DFT results

Ga3P2As (P3m1) was studied in PBEsol, where its volume equals 20.9 Å³ per atom. Ti₃CuAl₂ (P2/m, No. 10) ((001) in-plane biaxial strain of -1%) was studied in PBE, where its volume equals 15.4 Å³ per atom. CdHgBr₄ (P4̄m2, No. 115) ((001) in-plane biaxial strain of +0.75%) was studied in PET-MAD-S 1.6+D3(BJ) (machine-learned potential), where its volume equals 32.9 Å³ per atom. La₂ScGaO₆ (Fm3̄m, No. 225) (at 20 gigapascals) was studied in PBEsol, where its volume equals 11.2 Å³ per atom. Within BLYP+D3, MgZn₃O₄ (Pmm2, No. 25) ((001) in-plane biaxial strain of -1.5%) is found to have a volume of 12.4 Å³ per atom. Ti2NbCo8Cu (Pmm2) (-2% biaxial strain in the (001) plane) was studied in PBEsol, where its volume equals 11.3 Å³ per atom. Within WC, Cd2SeTe (P-6m2) is found to have a volume of 24.9 Å³ per atom. MoSSe (P6̄m2, No. 187) was studied in PBE+D3(BJ), where its volume equals 18.4 Å³ per atom. Within PET-MAD-S 1.6 (machine-learned potential), Sn₂Si (Imma, No. 74) ([010] axis strained uniaxially by -0.5%) is found to have a volume of 29.6 Å³ per atom. HfSnO₄ (Cmmm, No. 65) ((100) in-plane biaxial strain of -0.8%) was studied in PET-OMat-S (machine-learned potential), where its volume equals 12.5 Å³ per atom. Within r2SCAN, rock-salt SiC (Fm-3m) is found to have a volume of 8.3 Å³ per atom. In the lab, SiC (R3m) shows a volume of 10.36 Å³/atom (diffraction). Within PET-OMAD-S (machine-learned potential), NbWHf₂Ge₈ (Pmmm, No. 47) is found to have a volume of 16.4 Å³ per atom.